Calculated properties

MgSbSe2Br (C2/m) / DFT-HSE06 / volume: 26.9 Å³/atom
Ga4Se3S (Cm), sheet, 1 layer / HSE06@PBE (remark: doubtful) / electron affinity: 3.46 eV
ZnHg3CdSe5 (Imm2), (010) face, film 8.5 angstroms in thickness / DFT-r2SCAN / electron affinity: 4.55 eV
Mg2ZnN2 (I4/mmm), (110) surface, 8.8 Å film / DFT (LDA) (remark: doubtful: the cell isn't fully relaxed) / ionization energy: 4.47 eV
wurtzite HgSe (P6_3mc) / Stillinger-Weber (force field) / shear modulus (Hill average): 18.83 GPa / Young's modulus (Hill average): 50.37 GPa / elastic constant C11: 78.13 GPa / elastic constant C12: 40.25 GPa / elastic constant C13: 36.43 GPa / elastic constant C33: 81.95 GPa; vs experimental value: HgSe (F-43m): shear modulus = 14.8 GPa (isotropic average of measured elastic constants)
Ir5MoV4 (P4/mmm) / PET-MAD-S 1.6 (machine-learned potential) / lowest optical phonon at the zone centre (negative if imaginary): 49.65 cm⁻¹
Ba4NaB3N6 (Im-3m), K at the Ba position, 1 in every 16 substituted / DFT-r2SCAN (remark: doubtful: the moment doesn't fit the electron count, so bands are partly filled on this k-mesh) / net spin moment of the cell: 0.684 μB / largest spin moment on one atom: 0.018 μB
Ga3Ti10As3 (P-62m), Hf at the Ti position (next to 2 As, 3 Ga and 10 Ti), 1 in every 20 substituted / DFT-r2SCAN / density of states within about 0.4 eV of the Fermi level: 0.679 states/eV per atom
V3Mo (Cmcm), (110) surface, 9.8 Å film / HSEsol (remark: doubtful: it includes the strain energy of another functional's geometry) / surface energy: 3.19 J/m2
Al2InC (P6_3/mmc), Ga at the In position, 1 in every 8 substituted / DFT (LDA) / density of states within about 0.4 eV of the Fermi level: 0.175 states/eV per atom
GaTaO4 (Pbcn), Si substituting for Ga, 1 in 8 / DFT-HSE06 / theoretical widest gap near the Fermi level: 4.597 eV / theoretical gap between filled and empty levels: 0.000 eV; vs experimental value: undoped GaTaO4 (P2/c): band gap = 4.61 eV (powder, diffuse reflectance)
GaIr3Y2Si4 (P-4m2) / r2SCAN+D3(BJ)-ATM+SOC / density of states within about 0.4 eV of the Fermi level: 0.440 states/eV per atom
PdRu5Zr6 (Immm), (001) face, film 20.7 angstroms in thickness / PET-MAD-S 1.6 (machine-learned potential) / surface energy: 2.22 J/m2
Al3GaB4N8 (Cm), C at the N position (site 3 of 8), 1 in every 16 substituted / DFT-HSE06 (remark: doubtful: it includes the strain energy of another functional's geometry) / substitution energy: 5.03 eV
Ca2AgAuPb4 (P-4m2) / DFT-r2SCAN / density of states within about 0.4 eV of the Fermi level: 0.439 states/eV per atom / energy of mixing from CaAgPb2 and CaAuPb2 in the P4/nmm structure: -3.480 meV/atom
Sn4ZrS7Se3 (P3m1), I at the Se position (site 1 of 3), 1 in every 9 substituted / MS0 (remark: doubtful: the moment doesn't fit the electron count, so bands are partly filled on this k-mesh) / net spin moment of the cell: 0.637 μB / largest spin moment on one atom: 0.051 μB
Al3NiIr2Ti3 (P-62m), Si at the Al position, 1 in every 9 substituted / PET-MAD-S 1.6 (machine-learned potential) / substitution energy: -0.26 eV
AgAlS2 (P3m1), Bi substituting for Ag, 1 in 9 / DFT (LDA) (remark: doubtful: the moment doesn't fit the electron count, so bands are partly filled on this k-mesh) / net spin moment of the cell: 1.377 μB / largest spin moment on one atom: 0.298 μB
Ca5Ge3 (I4/mcm), neutral Ca vacancy defect (4-fold site), supercell size: 32 atoms / DFT-r2SCAN / mean outward shift of the defect site's first shell of neighbours: 0.100 Å / largest shift of a host atom: 0.219 Å
wurtzite MgSe (P63mc), I substituting for Se, 1 in 36 / DFT (LDA) / theoretical widest gap near the Fermi level: 2.354 eV / theoretical gap between filled and empty levels: 0.000 eV; vs experimental value: undoped MgSe (zinc blende, F-43m): band gap = 4.05 eV (300 K)
NiSiSe (Pca2_1), (100) face, film 8.5 angstroms in thickness / DFT-HSE06 (remark: doubtful: it includes the strain energy of another functional's geometry) / surface energy: 0.77 J/m2
PtNbGe (P-6m2), neutral Ge-on-Nb antisite, supercell size: 36 atoms / LAK / density of states within about 0.4 eV of the Fermi level: 0.564 states/eV per atom
BiInAu (P6_3mc), (11-20) face, film 4.5 angstroms in thickness / rMS-RPBEl / density of states within about 0.2 eV of the Fermi level: 0.704 states/eV per atom
Ba2SrAu3Zn6Ga3 (Fmm2) / DFT-r2SCAN / density: 7.921 g/cm³ / mean distance to the nearest neighbour: 2.758 Å / lattice constant a: 6.383 Å / lattice constant b: 19.25 Å / lattice constant c: 10.61 Å / mean distance from Ba to its 18 nearest neighbours: 3.543 Å